First-principles data

With r2SCAN+rVV10, we obtain for ZnTiNb₂O₈ in P2, monoclinic a theoretical energy band gap of 2.98 eV.
Calculations on SrCa₄O₅ in C2/m, monoclinic with r2SCAN yield a modulus of rigidity of 75 GPa and a Young modulus of 184 GPa.
Calculations on Li3Cu13 in Im-3m with r2SCAN yield a bulk modulus K of 120 GPa.
Calculations on CrHfF₆ in I4/mmm, tetragonal with DFT (HSE06) yield an Eg (HSE06 starting point for G₀W₀) of 3.90 eV.
With r2SCAN, we obtain for LaCuGa₃ in I4mm, tetragonal a volume of 19.1 Å³/atom. In the lab, LaCuGa3 (I4mm) shows a volume of 19.17 Å³/atom (293 K, diffraction).
Calculations on TaAu4 in I4/m with r2SCAN yield a modulus of rigidity of 25 GPa and a Young modulus of 72 GPa.
Calculations on Fe2GaAl in Pmmm with r2SCAN yield a formation enthalpy of -0.13 eV/atom.
With r2SCAN, we obtain for the (010) surface of LiLa2NbO6 in P21/c a surface energy of 0.96 J/m².
Calculations on La₂Hf₂O₇ pyrochlore with r2SCAN yield a theoretical energy band gap of 4.76 eV. As measured, La2Hf2O7 (pyrochlore, Fd-3m) has an optical gap of 5.55 eV (film, indirect, annealed at 950 C, transmittance Tauc plot).
Calculations on Bi₂O₂(SO₄) in C2/c, monoclinic with the RPA on the bulk modulus (on r2SCAN's orbitals) yield a random phase approximation (RPA) bulk modulus B of 110 GPa.
With AMSET (on r2SCAN's bands), we obtain for LaZnPO in P4/nmm, tetragonal an electron mobility in the cell of 120.2 cm2/V·s and a hole drift mobility in the PV cell of 33.7 cm2/V·s.
With PBEsol against the same structure relaxed again, we obtain for rock-salt HfN in Fm-3m (compare: structure) an E − E_ref (PBEsol, ref: lower-energy structure in the trial report) of 19 meV/atom.
With rev-vdW-DF2, we obtain for As₂TeSe₂ in C2/m, monoclinic a formation enthalpy of -0.09 eV/atom.
With r2SCAN, we obtain for Cu₁₇In₂ in R3̄m, rhombohedral a formation enthalpy of 0.07 eV/atom.
Calculations on MgCrO₄ in Cmcm, orthorhombic with r2SCAN yield a D_calc of 3.22 g cm⁻³, a formation energy with respect to competing phases of -82 meV/atom and a cohesion energy of 5.04 eV/atom.
With r2SCAN+rVV10, we obtain for CaSbS₂I in C2/m, monoclinic a bulk modulus K of 33 GPa.